According to r2SCAN+rVV10, CoGa5 in I4/mcm, no. 140 has a DOS within ~0.4 eV of EF of 0.334 states/eV per atom.

At the optB88-vdW level, Ag substituting for Zn in chalcopyrite ZnGeP2 in I-42d (1 in 10) shows a calculated widest DOS gap near the Fermi level EF of 1.058 eV and a calculated electronic gap between occupied and empty levels of 0.000 eV. In experiments on undoped ZnGeP2 (I-42d), the band gap is 2.0 eV (single crystal, absorption edge and electroreflectance).

At the HSE06 hybrid DFT level, a (100)-oriented surface of IrPt in P4/nmm, no. 129 (5.5 Å film) (remark: doubtful: it includes the strain energy of another functional's geometry) shows an E_surf of 2.36 J m-2.

According to DFT (PBEsol), Ti-site Mn (Mn_Ti) in ilmenite-type nickel titanium trioxide (12.5% Mn) (remark: not the ground state) has a total spin magnetic moment of the cell of 19 μB and a maximum atom-resolved spin moment of 2.581 μB.

At the DFT (PBEsol) level, BaMoWO6 in P312, no. 149 shows a DOS within ~0.4 eV of EF of 0.386 states/eV per atom, a spin polarisation in the vicinity of the Fermi level of 78.53 % and a maximum atom-resolved spin moment of 1.402 μB.

According to DFT (PBEsol), a neutral In monovacancy (V_In) in In4AsSb3 in I-42m, no. 121 (32-atom cell, from the pure elements) (remark: doubtful) has a ΔEf of 2.23 eV.

According to r2SCAN meta-GGA, TaTi7Ru6Cu2 in Cm, no. 8 (close pair) has a shortest Ta–Ta distance of 3.022 angstrom.

At the r2SCAN meta-GGA level, a (11-20)-oriented surface of CaMg2AsSb in P3m1, no. 156 (6.7 Å film) shows an electron affinity (EA) of 3.34 eV.

According to HISS+SOC, a nanosheet of HfZrS4 in C2/c, no. 15 (2 layers) has a calculated minimum direct band gap of 2.338 eV.

At the MACE-MPA-0 (machine-learned potential) level, O-site Se (Se_O) in α-PbO2-type germanium(IV) oxide (1 in 16) shows an energy of substitution of 5.97 eV.

According to OFR2, Y5Si3 in P63/mcm has a DOS within ~0.4 eV of EF of 0.617 states/eV per atom.

According to HSE06 hybrid DFT, a (010)-oriented surface of Ti2WCo3Ge3 in Amm2, no. 38 (20.9 Å film) has a calculated E_gap of 0.00 eV.

At the revTPSS level, a (010)-oriented surface of HgSbTeI in Cm, no. 8 (10.6 Å film) shows an electron affinity (EA) of 3.99 eV.

According to r2SCAN meta-GGA, ScHfIr2 in Immm has a Debye temperature ΘD from the average sound velocity of 304.1 K.

At the r2SCAN meta-GGA level, a (11-20) film of V2AlC (about 7 Å thick (on the ordered crystal's own axes), with Si for the outermost Al) shows a WF of 3.78 eV.

According to DFT (PBEsol), a neutral P monovacancy (V_P) (next to 3 Al and 1 Ga) in GaAl2P3 in P3m1, no. 156 (24-atom cell, from the pure elements) has a ΔEf of 3.80 eV.

At the HSE06 hybrid DFT level, the (11-20) surface of BaSrCl4 in R-3m (7.5 Å film) shows a calculated E_gap of 5.66 eV.

According to r2SCAN meta-GGA, neutral antisite Se on the S sublattice (Se_S) in Li4SSe in P4/mmm, no. 123 (48-atom cell) has a mean radial displacement of the defect's first coordination shell (positive outward) of 0.061 angstrom and a maximum host-atom displacement of 0.061 angstrom.

At the HISS level, the (10-11) surface of La4ZnAl2 in R-3m (4.5 Å film) shows a DOS within ~0.2 eV of EF of 1.077 states/eV per atom.

At the r2SCAN+D3(BJ) level, a neutral Pt monovacancy (V_Pt) (6-fold site) in Pt2BiSe3 in R-3m, no. 166 (48-atom cell) shows a mean radial displacement of the defect's first coordination shell (positive outward) of 0.409 angstrom and a maximum host-atom displacement of 1.327 angstrom.

At the r2SCAN meta-GGA level, a (110)-oriented surface of CdSnSb2 in I-42d, no. 122 (4.6 Å film) shows a calculated minimum direct band gap of 0.960 eV.

According to DFT (PBEsol), a (10-10)-oriented surface of MnCo in P-3m1, no. 164 (8.5 Å film) (remark: doubtful) has a DOS within ~0.2 eV of EF of 1.393 states/eV per atom, a spin polarisation in the vicinity of the Fermi level of -3.47 % and a maximum atom-resolved spin moment of 1.968 μB.

According to DFT-LDA, O-site N (N_O) (site 2 of 3) in barium tungsten oxide in P2_1/m, no. 11 (1 in 16) has a calculated widest DOS gap near the Fermi level EF of 2.051 eV and a calculated electronic gap between occupied and empty levels of 0.000 eV.

According to optPBE-vdW, Zr-site Hf (Hf_Zr) (14-fold site) in Zr3AlN in Cmcm, no. 63 (1 in 18) has an energy of substitution of 0.06 eV.